First-principles data

| compound | symmetry | system | method | remark | result | experiment |
|---|---|---|---|---|---|---|
| MgCd3SeTe3 | R3m | - | r2SCAN meta-GGA | - | volume 33 Å³ per atom | - |
| RuCu | P4/mmm | - | DFT (PBEsol) | without LO-TO splitting | highest zone-center phonon frequency 261 cm⁻¹ | - |
| molybdenum niobium nitride MoNb5N6 | P-6m2, no. 187 | - | r2SCAN+SOC | - | formation energy -1.1 eV per atom | - |
| Hg2SbI2 | P-1, no. 2 | - | r2SCAN+D3(BJ) | doubtful | mean electron effective mass 0.37 electron masses | - |
| indium niobium oxide InNbO4 | P21/c, no. 14 | - | r2SCAN meta-GGA | - | volume 12 Å³ per atom | InNbO4 (P2/c): volume = 11.96 Å³/atom (diffraction) |
| In2Ga2S3Se | Cm | +1% biaxial strain in the (100) plane | SevenNet-0+D3(BJ) (machine-learned potential) | - | volume 25 Å³ per atom | - |
| Ni5Cu intermetallic | P4/mmm, no. 123 | constrained to the Ni5Ag lattice | DFT (PBEsol) | without LO-TO splitting | highest zone-center phonon frequency 252 cm⁻¹ | - |
| Ti2NbAl5 intermetallic | Pmm2, no. 25 | - | DFT (PBEsol) | without LO-TO splitting | highest zone-center phonon frequency 361 cm⁻¹ | - |
| Ca2Sc2O5 | P4/mmm | - | DFT (PBEsol) | - | formation energy -3.2 eV per atom | - |
| titanium niobium gallium carbide TiNb2GaC3 | R3m, no. 160 | - | r2SCAN meta-GGA | - | volume 12 Å³ per atom | - |
| ordered Si0.5Ge0.25Sn0.25 | Cm, no. 8 | - | r2SCAN meta-GGA | - | volume 25 Å³ per atom | - |
| Zn3As2O8 | P-1, no. 2 | - | DFT-LDA | - | hole mass (harmonic mean over directions) 1.670 m_e | - |
| rubidium tin cadmium telluride Rb2SnCd2Te4 | C2/m, no. 12 | constrained to the Rb2SnZn2Te4 lattice | HSEsol | - | calculated smallest direct gap 1.613 eV | - |
| InAlBP3 | P3m1, no. 156 | - | DFT-LDA | - | lowest optical phonon at the zone centre (negative if imaginary) 62.39 cm⁻¹ | - |
| WTiRu6 intermetallic | P-6m2, no. 187 | - | r2SCAN meta-GGA | - | density 12.40 g/cm³; mean distance to the nearest neighbour 2.667 Å; lattice constant a 5.488 Å; lattice constant c 4.304 Å; mean distance from the Ti site to its 12 nearest neighbours 2.703 Å | - |
| RuSn2 intermetallic | I4/mcm, no. 140 | - | r2SCAN-L | - | density of states within about 0.2 eV of the Fermi level 0.630 states/eV per atom | - |
| LaNb2Ru3 | P4/mmm | +0.8% biaxial strain in the (100) plane | DFT (PBEsol) | without LO-TO splitting | highest zone-center phonon frequency 254 cm⁻¹ | - |
| Li3As | Fm-3m | - | r2SCAN meta-GGA | - | volume 14 Å³ per atom | Li3As (P63/mmc): volume = 16.27 Å³/atom (diffraction) |
| LaFClI | R3m, no. 160 | - | rVV10 | - | lowest optical phonon at the zone centre (negative if imaginary) 76.79 cm⁻¹ | - |
| sodium barium lanthanum chloride NaBaLaCl6 | P3, no. 143 | - | MACE-MPA-0 (machine-learned potential) | - | volume 27 Å³ per atom | - |
| gold calcium bismuth antimonide Au4Ca4BiSb3 | P-43m, no. 215 | - | PET-MAD-S 1.6 (machine-learned potential) | - | volume 26 Å³ per atom | - |
| CdZn3SeS3 | Amm2, no. 38 | - | Stillinger-Weber (force field) | - | elastic Debye temperature 335.0 K | - |
| rhenium boride ReB2 | P63/mmc, no. 194 | - | OFR2 | - | calculated band gap 0.0 eV | - |
| SrRu2GeAs | I4mm, no. 107 | - | DFT (PBEsol) | - | elastic constant C33 118.6 GPa; elastic constant C44 60.56 GPa; Drude plasma energy (mean over directions) 3.746 eV; Drude plasma energy (in the basal plane) 3.334 eV; Drude plasma energy (along c) 4.458 eV; resistivity times mean free path, ρλ (mean over directions) 16.91 10⁻¹⁶ Ω m² | - |